Simulation summary

According to PET-OMAD-S (machine-learned potential), akimotoite (magnesium metasilicate) has a G_Hill of 124.7 GPa, a VRH Young's modulus of 308.9 GPa, an elastic constant C11 of 427.1 GPa, an elastic constant C12 of 142.1 GPa, an elastic constant C13 of 76.69 GPa and an elastic constant C33 of 346.7 GPa. When it is measured, the shear modulus is 132 GPa (single crystal, Brillouin spectroscopy at room conditions), the C11 is 472 GPa (ilmenite structure, 298 K), the C12 is 153 GPa (single crystal, Brillouin spectroscopy at room conditions), the C13 is 70 GPa (ilmenite, single crystal) and the C33 is 382 GPa (ilmenite, single crystal). When MgSiO3 (phase not stated) is measured, the Young's modulus is 90 GPa (ceramic).
At the GGA-PBEsol level, cubic potassium tantalate shows a G_Hill of 128.9 GPa, a VRH Young's modulus of 319.3 GPa, a Poisson's ratio (Voigt–Reuss–Hill average) of 0.239, a speed of sound (longitudinal, polycrystalline) of 7.323 km s⁻¹ and a transverse sound velocity vt of the polycrystalline aggregate of 4.290 km s⁻¹. When it is measured, the shear modulus is 124 GPa, the Young's modulus is 316 GPa and the Poisson's ratio is 0.27.
According to SevenNet-0 (machine-learned potential), tetragonal NbSiC2 (P-4m2) has a G_Hill of 49.91 GPa, a VRH Young's modulus of 135.7 GPa, an elastic constant C11 of 277.9 GPa, an elastic constant C12 of 80.04 GPa, an elastic constant C13 of 135.6 GPa and an elastic constant C33 of 196.3 GPa.
According to GGA-PBEsol, zinc-blende indium phosphide (F-43m) has a G_Hill of 31.92 GPa, a VRH Young's modulus of 82.46 GPa, an elastic constant C11 of 93.02 GPa, an elastic constant C12 of 52.41 GPa, an elastic constant C44 of 43.23 GPa and a Poisson's ratio (Voigt–Reuss–Hill average) of 0.292. In the lab, it shows a shear modulus of 36.5 GPa (zincblende, isotropic polycrystal average), a Young's modulus of 95 GPa (polycrystal), a C11 of 102.2 GPa (zinc-blende, single crystal, 298 K, average of three measurements, ultrasound velocity), a C12 of 57.6 GPa (cubic ZnS structure), a C44 of 46 GPa (single crystal, 298 K) and a Poisson's ratio of 0.36.
According to GGA-PBEsol, cubic ordered Mg0.25Zn0.75Te (P-43m) has a G_Hill of 19.44 GPa, a VRH Young's modulus of 51.23 GPa, a highest zone-center phonon frequency of the computed cell of 267.0 cm^-1, a mixing enthalpy with respect to F-43m ZnTe and F-43m MgTe of 15.56 meV atom⁻¹, a Poisson's ratio (Voigt–Reuss–Hill average) of 0.318 and a speed of sound (longitudinal, polycrystalline) of 3.747 km s⁻¹.
At the PET-OMAD-S (machine-learned potential) level, rhombohedral ordered Cd0.5Mg0.5Te (R3m) shows a G_Hill of 10.93 GPa, a VRH Young's modulus of 29.94 GPa, an elastic constant C11 of 57.01 GPa, an elastic constant C12 of 30.99 GPa, an elastic constant C13 of 27.33 GPa and an elastic constant C33 of 58.14 GPa.
At the PET-MAD-S 1.6 (machine-learned potential) level, trigonal GaScYN3 (P3m1) shows a G_Hill of 83.81 GPa, a VRH Young's modulus of 218.8 GPa, an elastic constant C11 of 345.3 GPa, an elastic constant C12 of 135.1 GPa, an elastic constant C13 of 87.06 GPa and an elastic constant C33 of 376.0 GPa.
At the GGA-PBE level, c-boron arsenide shows a G_Hill of 125.0 GPa, a VRH Young's modulus of 285.0 GPa, an elastic constant C11 of 266.7 GPa, an elastic constant C12 of 64.57 GPa, an elastic constant C44 of 144.1 GPa and a highest zone-center phonon frequency of the computed cell of 713.4 cm^-1. Experimentally, it has a shear modulus of 128 GPa (zinc blende, single crystal, from measured elastic constants), a Young's modulus of 388 GPa (cubic, single crystal), a C11 of 291 GPa (single crystal, 295 K, picosecond interferometry), a C12 of 79.5 GPa (cubic, single crystal, 298 K) and a C44 of 149 GPa (cubic, single crystal, 298 K).
According to GGA-PBEsol, B1 sodium fluoride has a G_Hill of 31.49 GPa, a VRH Young's modulus of 77.74 GPa, an elastic constant C11 of 102.8 GPa, an elastic constant C12 of 21.77 GPa, an elastic constant C44 of 26.59 GPa and a Poisson's ratio (Voigt–Reuss–Hill average) of 0.234. In experiments on it, the shear modulus is 30.7 GPa, the Young's modulus is 77 GPa (cubic, polycrystal, 293 K), the C11 is 97 GPa (NaCl type, single crystal, 300 K), the C12 is 22.9 GPa (4.2 K), the C44 is 28.2 GPa (B1, single crystal, 298 K, adiabatic) and the Poisson's ratio is 0.24.
At the CHGNet 0.3.0 (machine-learned potential) level, trigonal PtRu2 (P-3m1) shows a G_Hill of 67.05 GPa, a VRH Young's modulus of 185.2 GPa, an elastic constant C11 of 371.4 GPa, an elastic constant C12 of 218.7 GPa, an elastic constant C13 of 194.7 GPa and an elastic constant C33 of 383.6 GPa.
At the GGA-PBE level, HfTi2B6 (R-3m) shows a G_Hill of 247.1 GPa, a VRH Young's modulus of 557.2 GPa, a highest zone-center phonon frequency of the computed cell of 867.6 cm^-1, a Poisson's ratio (Voigt–Reuss–Hill average) of 0.128, a speed of sound (longitudinal, polycrystalline) of 9.165 km s⁻¹ and a transverse sound velocity vt of the polycrystalline aggregate of 5.988 km s⁻¹.
According to PET-OMAD-S (machine-learned potential), chalcopyrite copper aluminum disulfide has a G_Hill of 32.94 GPa, a VRH Young's modulus of 87.79 GPa, an elastic constant C11 of 113.2 GPa, an elastic constant C12 of 73.29 GPa, an elastic constant C13 of 74.68 GPa and an elastic constant C33 of 114.9 GPa.
At the PET-OMAD-S (machine-learned potential) level, tetragonal Al2PN (P-4m2) shows a G_Hill of 66.13 GPa, a VRH Young's modulus of 168.2 GPa, an elastic constant C11 of 231.2 GPa, an elastic constant C12 of 44.17 GPa, an elastic constant C13 of 94.77 GPa and an elastic constant C33 of 176.2 GPa.
According to GGA-PBEsol, α-magnesium hydride has a G_Hill of 32.79 GPa, a VRH Young's modulus of 81.32 GPa, an elastic constant C11 of 69.04 GPa, an elastic constant C12 of 41.65 GPa, an elastic constant C13 of 31.59 GPa and an elastic constant C33 of 133.6 GPa.
According to PET-OMAD-S (machine-learned potential), rock-salt KBr (Fm-3m) has a G_Hill of 7.85 GPa, a VRH Young's modulus of 20.02 GPa, an elastic constant C11 of 34.97 GPa, an elastic constant C12 of 4.85 GPa, an elastic constant C44 of 4.91 GPa and a Poisson's ratio (Voigt–Reuss–Hill average) of 0.276. Experimentally, it has a shear modulus of 7.8 GPa (polycrystal, 298 K), a Young's modulus of 27 GPa, a C11 of 34.68 GPa (cubic, single crystal, 298 K), a C12 of 6 GPa (single crystal, diffuse X-ray scattering), a C44 of 5.05 GPa (single crystal, 293 K, ultrasonic) and a Poisson's ratio of 0.3 (rocksalt).
According to PET-OMAD-S (machine-learned potential), K5Na3S4 (P-43m) has a G_Hill of 8.67 GPa, a VRH Young's modulus of 23.06 GPa, a highest zone-center phonon frequency of the computed cell of 211.2 cm^-1, a mixing enthalpy with respect to Fm-3m Na2S and Fm-3m K2S of 43.07 meV atom⁻¹, a Poisson's ratio (Voigt–Reuss–Hill average) of 0.331 and a speed of sound (longitudinal, polycrystalline) of 4.304 km s⁻¹.
At the PET-OMat-S (machine-learned potential) level, Ti2CuAl (I4/mmm) shows a G_Hill of 38.14 GPa, a VRH Young's modulus of 103.5 GPa, an elastic constant C11 of 149.4 GPa, an elastic constant C12 of 95.90 GPa, an elastic constant C13 of 109.0 GPa and an elastic constant C33 of 156.9 GPa.
At the GGA-PBEsol level, rock-salt thallium chloride (Fm-3m) shows a G_Hill of 7.56 GPa, a VRH Young's modulus of 20.48 GPa, an elastic constant C11 of 51.28 GPa, an elastic constant C12 of 9.56 GPa and an elastic constant C44 of 3.21 GPa. Experimentally, TlCl (Pm-3m) has a shear modulus of 9.3 GPa and a Young's modulus of 25 GPa.
According to GGA-PBE, wurtzite boron nitride (under 16 GPa pressure) has a G_Hill of 410.0 GPa, a VRH Young's modulus of 933.0 GPa, an elastic constant C11 of 1025 GPa, an elastic constant C12 of 171.5 GPa and an elastic constant C13 of 83.34 GPa. As measured, BN (hexagonal, P63/mmc) at ambient pressure has a Young's modulus of 85.91 GPa (ceramic, 296 K, hot-pressed, anisotropic, parallel direction). As measured, BN (zincblende, F-43m) at ambient pressure has a shear modulus of 399 GPa (single crystal, Brillouin scattering).
At the GGA-PBEsol level, cubic Sc3HfN4 (Pm-3m) shows a G_Hill of 184.2 GPa, a VRH Young's modulus of 439.2 GPa, a highest zone-center phonon frequency of the computed cell of 539.0 cm^-1, a mixing enthalpy with respect to Fm-3m HfN and Fm-3m ScN of -75.15 meV atom⁻¹, a Poisson's ratio (Voigt–Reuss–Hill average) of 0.192 and a speed of sound (longitudinal, polycrystalline) of 8.385 km s⁻¹.
According to GGA-PBEsol, tetragonal Rb2BrF (P4/mmm) has a G_Hill of 8.79 GPa, a VRH Young's modulus of 22.45 GPa, a highest zone-center phonon frequency of the computed cell of 140.9 cm^-1, a Poisson's ratio (Voigt–Reuss–Hill average) of 0.277, a speed of sound (longitudinal, polycrystalline) of 2.909 km s⁻¹ and a transverse sound velocity vt of the polycrystalline aggregate of 1.616 km s⁻¹.
According to PET-OMAD-S (machine-learned potential), AuSb2 (Pa-3) has a G_Hill of 24.19 GPa, a VRH Young's modulus of 66.03 GPa, an elastic constant C11 of 120.8 GPa, an elastic constant C12 of 62.00 GPa, an elastic constant C44 of 21.22 GPa and a Poisson's ratio (Voigt–Reuss–Hill average) of 0.365.
According to MACE-MPA-0 (machine-learned potential), tetragonal TaZrSi2 (P4/mmm) has a G_Hill of 75.09 GPa, a VRH Young's modulus of 188.9 GPa, an elastic constant C11 of 230.5 GPa, an elastic constant C12 of 148.5 GPa, an elastic constant C13 of 10.70 GPa and an elastic constant C33 of 368.1 GPa.
According to PET-OMAD-S (machine-learned potential), cubic ordered Hf0.75Ti0.25N (Pm-3m) has a G_Hill of 155.7 GPa, a VRH Young's modulus of 386.4 GPa, a highest zone-center phonon frequency of the computed cell of 538.0 cm^-1, a mixing enthalpy with respect to Fm-3m TiN and Fm-3m HfN of 16.69 meV atom⁻¹, a Poisson's ratio (Voigt–Reuss–Hill average) of 0.241 and a speed of sound (longitudinal, polycrystalline) of 6.120 km s⁻¹.